Simulation summary

## orthorhombic Ta<sub>2</sub>O<sub>5</sub> (#59), -0.75% uniaxial strain parallel to [010]
GGA-PBE results
unit cell dimension a: 3.878 Å
cell parameter along the b axis: 13.01 Å
unit-cell parameter c: 3.915 Å
ρ: 7.432 g/cm^3
average nearest-neighbour interatomic distance: 1.907 Å
minimum first-shell distance around O: 1.859 Å
experiment: unstrained Ta2O5 (rhombic): density = 8.2 g/cm³

## hexagonal In<sub>2</sub>GaAlO<sub>6</sub> (#187)
PBEsol+D3 results
computed E<sub>gap</sub>: 1.7 eV

## tetragonal RbInClBr (#99)
GGA-PBE results
directionally averaged hole effective mass (harmonic mean): 1.175 m_0

## trigonal InY<sub>3</sub>Al<sub>2</sub>N<sub>6</sub> (#156)
GGA-PBE results
effective mass of electrons: 0.19 m_0

## In2Ga2SeSTe2, nanosheet
GGA-PBE results
remark: doubtful
electron affinity (EA): 3.9 eV

## FeCoNi2 (Pmm2), +0.8% biaxial strain in the (010) plane
GGA-PBEsol results
magnetic moment: 1.4 μB/atom

## zinc-blende InAs, (001)-plane biaxial strain: -4.5%, cell clamped out of plane
PBEsol+D3 results
remark: without LO-TO splitting
highest optical phonon frequency at Γ: 252 cm-1
experiment: unstrained InAs (F-43m): highest zone-centre phonon = 221.8 cm⁻¹ (polycrystal, 295 K, micro-Raman)

## hexagonal Si<sub>2</sub>GeC (#186), (0001)-plane biaxial strain: +4.5%, cell clamped out of plane
GGA-PBE results
density of states at the Fermi level: 0.170 states/eV per atom
total energy per atom referenced to zero strain: 39.08 meV/atom
direction-averaged in-plane stress σ<sub>ip</sub> (positive for tension): 8.574 GPa

## orthorhombic TiZr<sub>2</sub>MoB<sub>8</sub> (#47)
PET-OMat-S (machine-learned potential) results
cell volume per atom: 9 Å³ per atom

## orthorhombic CuGaSSe (#25)
HSE03 results
computed E<sub>gap</sub>: 1.1 eV
experiment: CuGaSSe (I-42d): optical gap = 1.92 eV (temperature not clearly stated, probably 77 K, absorption)

## Sc2Sb2Se3Te3 (R3m)
PBE+D3(BJ) results
heat of formation: -0.8 eV atom⁻¹

## monoclinic SnSi<sub>3</sub>O<sub>8</sub> (#5)
SevenNet-0 (machine-learned potential) results
G<sub>H</sub>: 24.57 GPa
Hill Young's modulus E<sub>H</sub>: 43.52 GPa

## BiTeI, freestanding sheet
GGA-PBEsol results
remark: doubtful
IP: 5.9 eV

## trigonal Sn<sub>2</sub>Ge<sub>3</sub>Si<sub>3</sub> (#156)
LDA results
B<sub>0</sub>: 70 GPa

## orthorhombic RuIrNi<sub>2</sub>Al<sub>5</sub> (#25)
PET-OMat-S (machine-learned potential) results
cell volume per atom: 16 Å³ per atom

## orthorhombic LiNbSO (#25), -2.4% uniaxial strain parallel to [100]
GGA-PBE results
maximum distance from S to its first-shell neighbors: 2.396 Å
mean transverse strain ε<sub>trans</sub>: 0.513 %

## tetragonal BaTiO<sub>3</sub>, (001)-plane biaxial strain: +2%, cell clamped out of plane
GGA-PBEsol results
average nearest-neighbour interatomic distance: 2.105 Å
minimum first-shell distance around Ti: 1.838 Å
maximum distance from Ti to its first-shell neighbors: 2.199 Å

## orthorhombic LaTe<sub>2</sub> (#59)
PBE+D3(BJ) results
average DOS within approximately ±0.4 eV of the Fermi level: 0.191 states/eV per atom
ΔE (vs. P4/nmm phase): -0.30 meV/atom

## rhombohedral Ba<sub>3</sub>AsPO<sub>8</sub> (#160), +1.5% uniaxial strain parallel to [0001]
GLLB-SC results
effective mass of electrons: 0.58 m_0

## monoclinic HfNbTi<sub>2</sub>O<sub>8</sub> (#6)
revTPSS results
maximum local spin moment: 0.297 μ_B

## InGa4As2Sb3 (I-4m2), +2.4% biaxial strain in the (001) plane
GGA-PBEsol results
direction-averaged in-plane stress σ<sub>ip</sub> (positive for tension): 1.795 GPa

## rhombohedral TaWC<sub>2</sub> (#166)
PET-MAD-S 1.6 (machine-learned potential) results
cell volume per atom: 11 Å³ per atom

## hexagonal MoWCo<sub>4</sub> (#187)
PET-OMat-S (machine-learned potential) results
heat of formation: 0.0 eV atom⁻¹

## tetragonal SrCaZr<sub>2</sub>O<sub>6</sub> (#123)
SevenNet-l3i5 (machine-learned potential) results
frequency of the lowest Γ-point optical mode (negative values denote imaginary frequencies): -192.0 cm-1

## Li2AuGa (F-43m)
optB88-vdW results
frequency of the lowest Γ-point optical mode (negative values denote imaginary frequencies): 127.2 cm-1

## trigonal MgSnO<sub>2</sub> (#156), same cell size and shape as MgZnO<sub>2</sub>
r²SCAN results
average DOS within approximately ±0.2 eV of the Fermi level: 0.132 states/eV per atom

## monoclinic TaMoAs<sub>2</sub>I<sub>2</sub> (#8), -1% uniaxial strain parallel to [010]
PBE+D3(BJ) results
cell volume per atom: 22 Å³ per atom

## monoclinic Sc<sub>5</sub>InN<sub>6</sub> (#12), biaxial ε<sub>∥</sub> = +1.6%, (001) plane
GGA-PBE results
effective mass of electrons: 0.49 m_0

## trigonal InAlSb<sub>2</sub> (#156), same cell size and shape as GaAlSb<sub>2</sub>
GGA-PBEsol results
frequency of the lowest Γ-point optical mode (negative values denote imaginary frequencies): 17.30 cm-1

## Na2HgO2 (I4/mmm), +1.6% biaxial strain in the (001) plane
GGA-PBE results
cell volume per atom: 17 Å³ per atom
experiment: unstrained Na2HgO2 (I4/mmm): volume = 15.49 Å³/atom (diffraction)

## orthorhombic HfZr<sub>2</sub>TaMo<sub>2</sub> (#44), biaxial ε<sub>∥</sub> = +1.5%, (001) plane
SevenNet-l3i5 (machine-learned potential) results
cell volume per atom: 20 Å³ per atom

## wurtzite InN (P63mc), -2.25% biaxial strain in the (0001) plane
PBE0 results
computed direct gap E<sub>g</sub>,dir: 1.410 eV
experiment: unstrained InN (P63mc): band gap = 0.7 eV (300 K, direct)